Simulation summary

* Cs2MgBr2Cl2 (space group I4/mmm): hybrid DFT (HSE06) calculated band gap 5.4 eV
* TiNiPtAl (space group F-43m): rev-vdW-DF2 calculated band gap 0.0 eV
* tetragonal NbCo3Al2 (space group P4/mmm): DFT (r2SCAN) calculated band gap 0.0 eV
* tetragonal Y3Co2Zn (space group P4/mmm): LDA+U calculated band gap 0.0 eV
* orthorhombic titanium triselenide (space group Cmcm), (010) biaxial strain, ε = +1.2%: rev-vdW-DF2 calculated band gap 0.0 eV
* tetragonal Ta2Cu3 (space group I4/mmm): OFR2 calculated band gap 0.0 eV
* tetragonal SrB2Te4 (space group I422): DFT (r2SCAN) calculated band gap 0.3 eV
* C10H11NTe (space group P-1), at 2 GPa: DD-RSH-CAM calculated band gap 4.6 eV
* ilmenite-type ZnSiO3 (space group R-3), +3.6% uniaxial strain along [0001], other dimensions held: hybrid DFT (HSE06) calculated band gap 5.4 eV
* K2RuF6 (space group P-3m1): DFT (LDA) calculated band gap 0.0 eV
* Ga7AlTe2Se6 (space group P3m1), +2% uniaxial strain along [1-100], other dimensions held: DFT (LDA) calculated band gap 0.5 eV
* cubic Sc3SnO (space group Pm-3m): hybrid DFT (HSE06) calculated band gap 0.0 eV
* tetragonal InAu2Sb (space group P4/mmm), ε_[100] = -0.5%, uniaxial: DFT (PBEsol) calculated band gap 0.0 eV
* monoclinic C5H6N4S (space group P2_1): RS-DDH calculated band gap 3.1 eV
* monoclinic CsRbK2Pt2Te4 (space group C2): DFT (PBEsol) calculated band gap 0.9 eV
* tetragonal WVO4 (space group I4_1md): optB88-vdW calculated band gap 0.0 eV
* Ti3Co4Pt (space group R-3m): hybrid DFT (HSE06) calculated band gap 0.0 eV
* orthorhombic Na2Ga2SeTe3 (space group Fmm2), (010) biaxial strain, ε = -2.4%: DFT (PBEsol) calculated band gap 0.3 eV
* tetragonal HfTiGe (space group P4/nmm), (110) biaxial strain, ε = +3%: DFT (PBEsol) calculated band gap 0.0 eV
* Zn3CuO (space group Pm-3m): DFT (PBEsol) calculated band gap 0.0 eV
* tetragonal HgGa6Al (space group P4/mmm), pressure: 10 GPa: DFT (PBEsol) calculated band gap 0.0 eV
* rhombohedral Cd4SnS3Te2 (space group R3m): hybrid DFT (HSE06) calculated band gap 0.0 eV
* tetragonal AgAlZrSe4 (space group I-4): HSE03 calculated band gap 2.2 eV
* monoclinic In5P2Bi2Sb (space group C2), (001) biaxial strain, ε = +1.5%: hybrid DFT (HSE06) calculated band gap 0.0 eV
* B20 RuGe, ε_[001] = -0.75%, uniaxial: DFT (r2SCAN) calculated band gap 0.2 eV; vs experiment: unstrained RuGe (B20 cubic, P213): band gap = 0.15 eV (ceramic, electrical resistivity)
* monoclinic C8H8I4 (space group P2_1/c), ε_[010] = +2%, uniaxial: rVV10 calculated band gap 2.2 eV
* CsLuCl2Br2 (space group R3m): HSE06@PBE calculated band gap 5.5 eV
* cubic Hg4STe3 (space group P-43m), (001) biaxial strain, ε = -0.75%: hybrid DFT (HSE06) calculated band gap 0.0 eV
* rhombohedral PdNi5Te6Se2 (space group R3m), (0001) biaxial strain, ε = +2%: DFT (PBEsol) calculated band gap 0.0 eV
* rhombohedral CdAl4Sb4Se (space group R3m): hybrid DFT (HSE06) calculated band gap 1.5 eV
* hexagonal SrIr3Al2 (space group P6/mmm), at the lattice parameters of SrIr3Ga2: DFT (LDA) calculated band gap 0.0 eV
* hexagonal tungsten digermanide (space group P6_222): MS-PBEl calculated band gap 0.0 eV